Simulation summary

Formula  Symmetry  Case  Method  Remark  Result  experiment
indium phosphide  -  -  GGA-PBEsol  -  Hill-averaged shear modulus GH 32.03 GPa; polycrystalline Young's modulus (Hill) 82.82 GPa; elastic stiffness coefficient c11 94.41 GPa; elastic stiffness coefficient c12 52.69 GPa; elastic stiffness coefficient c44 42.71 GPa  shear modulus 33 GPa, Young's modulus 86 GPa, C11 101.1 GPa (298 K), C12 57.6 GPa (cubic ZnS structure), C44 46 GPa
tantalum arsenide  I4_1md  -  GGA-PBE  -  Hill-averaged shear modulus GH 92.90 GPa; polycrystalline Young's modulus (Hill) 237.7 GPa; elastic stiffness coefficient c11 293.6 GPa; elastic stiffness coefficient c12 153.6 GPa; elastic stiffness coefficient c13 123.8 GPa; elastic stiffness coefficient c33 240.3 GPa  -
InAl5  C2/m  -  SevenNet-0 (machine-learned potential)  doubtful: it relaxed to a cell whose proportions differ from the given one's by over 8%  Hill-averaged shear modulus GH 11.98 GPa; polycrystalline Young's modulus (Hill) 33.29 GPa  -
WTiV2O8  Cmmm  -  PET-OMat-S (machine-learned potential)  -  Hill-averaged shear modulus GH 68.71 GPa; polycrystalline Young's modulus (Hill) 184.6 GPa  -
wurtzite CdTe  P63mc  started as wurtzite  GGA-PBE  -  Hill-averaged shear modulus GH 13.40 GPa; polycrystalline Young's modulus (Hill) 35.73 GPa; elastic stiffness coefficient c11 54.65 GPa; elastic stiffness coefficient c12 28.80 GPa; elastic stiffness coefficient c13 22.66 GPa  CdTe (F-43m): shear modulus 14.2 GPa; CdTe (cubic, F-43m): Young's modulus 36.52 GPa
Au7Zn  P2/m  -  MACE-MPA-0 (machine-learned potential)  -  Hill-averaged shear modulus GH 17.07 GPa; polycrystalline Young's modulus (Hill) 48.99 GPa  -
YNb  P-6m2  -  PET-OMAD-S (machine-learned potential)  -  Hill-averaged shear modulus GH 13.44 GPa; polycrystalline Young's modulus (Hill) 38.26 GPa; elastic stiffness coefficient c11 96.61 GPa; elastic stiffness coefficient c12 87.25 GPa; elastic stiffness coefficient c13 59.90 GPa; elastic stiffness coefficient c33 147.0 GPa  -
HfZrGeSiO8  I-4  -  SevenNet-0+D3(BJ) (machine-learned potential)  -  Hill-averaged shear modulus GH 91.86 GPa; polycrystalline Young's modulus (Hill) 242.9 GPa; elastic stiffness coefficient c11 389.7 GPa; elastic stiffness coefficient c12 178.3 GPa; elastic stiffness coefficient c13 146.5 GPa; elastic stiffness coefficient c33 337.6 GPa  -
MnCoCl2Br2  C2/m  -  rVV10  not the ground state  Hill-averaged shear modulus GH 10.95 GPa; polycrystalline Young's modulus (Hill) 28.50 GPa; highest spin moment of any atom 4.315 Bohr magnetons  -
zinc-blende GaSb  F-43m  -  GGA-PBE  -  Hill-averaged shear modulus GH 28.23 GPa; polycrystalline Young's modulus (Hill) 69.98 GPa; elastic stiffness coefficient c11 71.67 GPa; elastic stiffness coefficient c12 31.35 GPa; elastic stiffness coefficient c44 35.37 GPa; polycrystalline Poisson's ratio ν (Hill average) 0.240  shear modulus 34.2 GPa (isotropic average of measured elastic constants), Young's modulus 85 GPa (polycrystal, 298 K), C11 88.5 GPa (single crystal, 298 K, adiabatic), C12 40.37 GPa (zincblende, single crystal, 298 K), C44 43.16 GPa (298 K, ultrasonic wave velocities), Poisson's ratio 0.3 (sphalerite)
Ti2NbVO8  Cmm2  -  MACE-MPA-0 (machine-learned potential)  -  Hill-averaged shear modulus GH 78.66 GPa; polycrystalline Young's modulus (Hill) 203.7 GPa  -
TaNb5AsP5  Cm  -  PET-MAD-S 1.6 (machine-learned potential)  -  Hill-averaged shear modulus GH 98.37 GPa; polycrystalline Young's modulus (Hill) 246.9 GPa; polycrystalline Poisson's ratio ν (Hill average) 0.255; longitudinal wave speed cL in a polycrystal 6.324 km s⁻¹; transverse acoustic velocity vT in polycrystalline form 3.627 km s⁻¹; ΘD (elastic) 474.1 K  -
Cu2ZnZrS4  I-42m  -  PET-OMAD-S (machine-learned potential)  -  Hill-averaged shear modulus GH 18.68 GPa; polycrystalline Young's modulus (Hill) 52.09 GPa; elastic stiffness coefficient c11 102.2 GPa; elastic stiffness coefficient c12 78.34 GPa; elastic stiffness coefficient c13 72.54 GPa; elastic stiffness coefficient c33 92.15 GPa  -
CuAu-ordered InGaP2  P-4m2  -  GGA-PBE  -  Hill-averaged shear modulus GH 39.15 GPa; polycrystalline Young's modulus (Hill) 98.26 GPa; elastic stiffness coefficient c11 125.7 GPa; elastic stiffness coefficient c12 24.49 GPa; elastic stiffness coefficient c13 49.09 GPa  -
Sn2GeSiO8  Cmmm  -  rigid-ion Morse (force field)  -  Hill-averaged shear modulus GH 130.4 GPa; polycrystalline Young's modulus (Hill) 334.0 GPa; polycrystalline Poisson's ratio ν (Hill average) 0.281; longitudinal wave speed cL in a polycrystal 8.284 km s⁻¹; transverse acoustic velocity vT in polycrystalline form 4.576 km s⁻¹; ΘD (elastic) 696.4 K  -
MoMn3O8  P2/m  -  SevenNet-l3i5 (machine-learned potential)  -  Hill-averaged shear modulus GH 50.62 GPa; polycrystalline Young's modulus (Hill) 136.4 GPa  -
Hg2CdSeTe2  I-4m2  -  SevenNet-l3i5 (machine-learned potential)  -  Hill-averaged shear modulus GH 12.32 GPa; polycrystalline Young's modulus (Hill) 33.25 GPa; elastic stiffness coefficient c11 58.47 GPa; elastic stiffness coefficient c12 21.22 GPa; elastic stiffness coefficient c13 31.85 GPa; elastic stiffness coefficient c33 44.14 GPa  -
La2Ba2CuO6  I4/mmm  -  MACE-MPA-0 (machine-learned potential)  -  Hill-averaged shear modulus GH 43.17 GPa; polycrystalline Young's modulus (Hill) 112.2 GPa; elastic stiffness coefficient c11 178.9 GPa; elastic stiffness coefficient c12 47.50 GPa; elastic stiffness coefficient c13 61.93 GPa; elastic stiffness coefficient c33 142.2 GPa  -
Pt3Zn7  Im-3m  -  PET-OMAD-S (machine-learned potential)  -  Hill-averaged shear modulus GH 10.02 GPa; polycrystalline Young's modulus (Hill) 29.00 GPa; elastic stiffness coefficient c11 128.1 GPa; elastic stiffness coefficient c12 73.63 GPa; elastic stiffness coefficient c44 4.34 GPa; polycrystalline Poisson's ratio ν (Hill average) 0.447  -
Cu3Au-type Ag3Au  -  -  EAM (force field)  -  Hill-averaged shear modulus GH 34.29 GPa; polycrystalline Young's modulus (Hill) 93.40 GPa; elastic stiffness coefficient c11 137.2 GPa; elastic stiffness coefficient c12 100.6 GPa; elastic stiffness coefficient c44 52.18 GPa; polycrystalline Poisson's ratio ν (Hill average) 0.362  -
Sr4ICl7  Pm  -  DFT-LDA  -  Hill-averaged shear modulus GH 16.81 GPa; polycrystalline Young's modulus (Hill) 44.93 GPa; polycrystalline Poisson's ratio ν (Hill average) 0.336; longitudinal wave speed cL in a polycrystal 4.102 km s⁻¹; transverse acoustic velocity vT in polycrystalline form 2.038 km s⁻¹  -
ZrMo2N3  P6_322  -  PET-OMat-S (machine-learned potential)  -  Hill-averaged shear modulus GH 151.5 GPa; polycrystalline Young's modulus (Hill) 386.9 GPa; elastic stiffness coefficient c11 410.1 GPa; elastic stiffness coefficient c12 196.8 GPa; elastic stiffness coefficient c13 203.0 GPa; elastic stiffness coefficient c33 624.1 GPa  -
Fe5Co4Pd  P4/mmm  -  SevenNet-0 (machine-learned potential)  doubtful: it relaxed to a cell whose proportions differ from the given one's by over 8%  Hill-averaged shear modulus GH 40.18 GPa; polycrystalline Young's modulus (Hill) 106.8 GPa; elastic stiffness coefficient c11 142.2 GPa; elastic stiffness coefficient c12 57.52 GPa; elastic stiffness coefficient c13 110.3 GPa; elastic stiffness coefficient c33 162.0 GPa  -
Ga2SeS  P-6m2  -  PBE+D3  -  Hill-averaged shear modulus GH 23.14 GPa; polycrystalline Young's modulus (Hill) 57.25 GPa; elastic stiffness coefficient c11 99.53 GPa; elastic stiffness coefficient c12 25.63 GPa; elastic stiffness coefficient c13 9.98 GPa  -
Ba3ZrTi2O9  P-3m1  -  MACE-MPA-0 (machine-learned potential)  -  Hill-averaged shear modulus GH 93.16 GPa; polycrystalline Young's modulus (Hill) 233.4 GPa; elastic stiffness coefficient c11 285.9 GPa; elastic stiffness coefficient c12 96.90 GPa; elastic stiffness coefficient c13 91.25 GPa; elastic stiffness coefficient c33 284.5 GPa  -
LiCuIBr  P3m1  -  r²SCAN  -  Hill-averaged shear modulus GH 9.45 GPa; polycrystalline Young's modulus (Hill) 25.44 GPa; elastic stiffness coefficient c11 46.63 GPa; elastic stiffness coefficient c12 25.47 GPa; elastic stiffness coefficient c13 16.70 GPa  -
Co3Ni2Si10  Immm  -  PET-OMat-S (machine-learned potential)  -  Hill-averaged shear modulus GH 54.80 GPa; polycrystalline Young's modulus (Hill) 147.1 GPa; polycrystalline Poisson's ratio ν (Hill average) 0.342; longitudinal wave speed cL in a polycrystal 6.801 km s⁻¹; transverse acoustic velocity vT in polycrystalline form 3.334 km s⁻¹; ΘD (elastic) 475.2 K  -
Zr6NbN7  R-3m  -  MACE-MPA-0 (machine-learned potential)  -  Hill-averaged shear modulus GH 117.9 GPa; polycrystalline Young's modulus (Hill) 306.6 GPa; elastic stiffness coefficient c11 403.6 GPa; elastic stiffness coefficient c12 167.8 GPa; elastic stiffness coefficient c13 195.2 GPa; elastic stiffness coefficient c33 385.1 GPa  -
zinc-blende SiSn  -  -  PW91  -  Hill-averaged shear modulus GH 38.46 GPa; polycrystalline Young's modulus (Hill) 94.67 GPa; energy per atom referenced to the P3m1 structure 21.19 meV/atom; polycrystalline Poisson's ratio ν (Hill average) 0.231; Vickers hardness HV from an empirical formula 5.808 GPa  -
B4SbAs3  P-43m  -  GFN1-xTB (tight binding)  -  Hill-averaged shear modulus GH 113.4 GPa; polycrystalline Young's modulus (Hill) 270.4 GPa; elastic stiffness coefficient c11 263.4 GPa; elastic stiffness coefficient c12 88.09 GPa; elastic stiffness coefficient c44 134.7 GPa; polycrystalline Poisson's ratio ν (Hill average) 0.192  -
WNiP2  P-3m1  -  PET-OMat-S (machine-learned potential)  -  Hill-averaged shear modulus GH 96.30 GPa; polycrystalline Young's modulus (Hill) 246.2 GPa; elastic stiffness coefficient c11 280.3 GPa; elastic stiffness coefficient c12 129.8 GPa; elastic stiffness coefficient c13 135.3 GPa; elastic stiffness coefficient c33 308.0 GPa  -
ScAl3O6  R3  -  GGA-PBEsol  -  Hill-averaged shear modulus GH 120.0 GPa; polycrystalline Young's modulus (Hill) 304.4 GPa; elastic stiffness coefficient c11 411.5 GPa; elastic stiffness coefficient c12 172.0 GPa; elastic stiffness coefficient c13 115.9 GPa  -